According to r2SCAN+SOC, monoclinic In-Sn compound In4Sn5 (space group No. 12) (remark: doubtful: it includes the strain energy of another functional's geometry) has a formation energy per atom of 0.12 eV atom⁻¹. According to PET-OMat-S (machine-learned potential), rhombohedral Pt-Pd-Ni compound Pt2PdNi4 (space group No. 160) has an elastic tensor component C44 of 62.71 GPa, a polycrystalline Poisson's ratio ν (Hill average) of 0.331, a longitudinal wave velocity of the polycrystalline aggregate of 4.823 km/s, a polycrystalline transverse sound velocity of 2.426 km/s and an elastic-constant Debye temperature TD of 343.5 K. At the DFT-PBEsol level, tetragonal Ti-Ir-Ga compound TiIr2Ga (space group No. 139) shows an elastic tensor component C33 of 375.3 GPa, an elastic tensor component C44 of 118.6 GPa, a polycrystalline Poisson's ratio ν (Hill average) of 0.306, a longitudinal wave velocity of the polycrystalline aggregate of 5.250 km/s, a polycrystalline transverse sound velocity of 2.775 km/s and an elastic-constant Debye temperature TD of 382.1 K. According to MS0, Te substituting for In in chalcopyrite CuInS2 (space group I-42d) (1 in 8) has a calculated energy gap between occupied and unoccupied states of 0.000 eV. According to hybrid DFT (HSE06), trigonal Ca4Pb6As6O24BrCl (space group No. 147) has a polycrystalline transverse sound velocity of 1.840 km/s and an elastic-constant Debye temperature TD of 246.2 K. According to r2SCAN+SOC, Lu substituting for In in rock-salt InSe (space group Fm-3m) (1 in 16) (remark: doubtful: it includes the strain energy of another functional's geometry) has a substitution energy of -2.95 eV. According to HSE12, wolframite-type magnesium molybdate has a calculated largest spacing between adjacent energy levels near the Fermi level of 4.596 eV and a calculated energy gap between occupied and unoccupied states of 4.596 eV. Experiment gives MgMoO4 (C2/m) a band gap of 4.97 eV (single crystal, optical absorption edge). At the DFT-PBEsol level, the (1 0 0) facet of orthorhombic ZrAsS (space group No. 71) (slab thickness = 3.6 Å) shows a work function Φ of 4.03 eV. According to HSE12s, orthorhombic chromium aluminum selenide CrAlSe3 (space group No. 36) has a net magnetization of 0.60 μB/atom. At the optPBE-vdW level, the (1 0 0) facet of monoclinic Y2Cr2CSi2 (space group No. 12) (slab thickness = 8.5 Å) (remark: doubtful: it includes the strain energy of another functional's geometry) shows a surface energy of 2.42 J/m2. According to DFT (r2SCAN), the (0 1 0) facet of monoclinic scandium tin telluride Sc5SnTe5 (space group No. 12) (slab thickness = 8.7 Å) has a surface energy of 0.44 J/m2. According to DFT (r2SCAN), hexagonal Sc-Cu-In compound ScCuIn (space group No. 194) has a DOS within ~0.4 eV of EF of 0.650 states/eV per atom.